Computed values

compound	space group	case	experimental value	functional	theoretical bandgap energy [eV]
Al5B2P2As5	R3m	-	-	r²SCAN+rVV10	0.61
RbCeS2	R-3m	-	-	r²SCAN	0.93
double perovskite AlNbO₆Sr₂	-	(001) biaxial strain, ε = +2%	-	LDA	2.86
BeTe	R3̄m	-	BeTe (zinc blende, F-43m): band gap 2.8 eV (300 K, indirect, optical reflection)	r²SCANh	2.66
O₆ScY₃	R3̄	+2% [112̄0] uniaxial strain, lateral dimensions fixed	-	HSE06	6.10
AgRhSr₂	P4/mmm	-	-	r²SCAN	0.00
Ti2Pt2NiCuAl2	P-4m2	-	-	PBEsol	0.00
Hg₂MgSe₃	P6₃mc	-	-	ωB97X	4.73
SSeTe₂Zr₂	P3m1	uniaxial [112̄0] strain of +0.5%	-	r²SCAN+D3(BJ)-ATM	0.00
PtPd2Cd	Cmmm	-	-	HSE12s	0.00
AgInTiZn	P4mm	-	-	HISS	0.00
CN₂O₂Y₂	P3̄m1	at the lattice parameters of Lu₂CN₂O₂	-	B3LYP	5.71
NbO₆Pb₂Sc	P4/mmm	-	NbO6Pb2Sc (alloy, Pm-3m): band gap 3.2 eV (optical absorption edge)	HSE06	2.46
ordered Ga₀.₇₅Al₀.₂₅P	P4̄m2	(001) biaxial strain, ε = -1.5%	-	LDA+SOC	1.30
LiSe₂Y	R3̄m	-	-	DSH	2.61
HfSnPt2Se8	P2/m	-2.4% uniaxial strain along [100]	-	vdW-DF-cx	0.16
WMoPt2	P4/mmm	-	-	HSE06	0.00
Hg₂MgSe₄Zn	R3m	uniaxial [0001] strain of +1.6%	-	LDA	0.00
K₂O₂Sr	C2/m	-	-	GW (G0W0@PBEsol)	1.15
CaCu₂Se₂	C2/m	-	-	r²SCAN-L	0.97
Hg₂MgS₄Zn	I4̄2m	at the lattice parameters of MgCdHg₂S₄	-	r²SCAN	1.08
BRu	P6̄m2	(112̄0) biaxial strain, ε = +3.6%	-	GW (G0W0@PBE)	0.00
Al₅As₃In₂Sb₄	R3m	under an applied pressure of 3 GPa	-	optB88-vdW	0.45
ringwoodite (Mg₂O₄Si)	-	(001) biaxial strain, ε = -1.2%	unstrained Mg2O4Si (forsterite, Pnma): optical gap 7.5 eV (single crystal, onset of absorption, possibly excitonic, band gap may be higher, optical transmission)	HSE06	7.14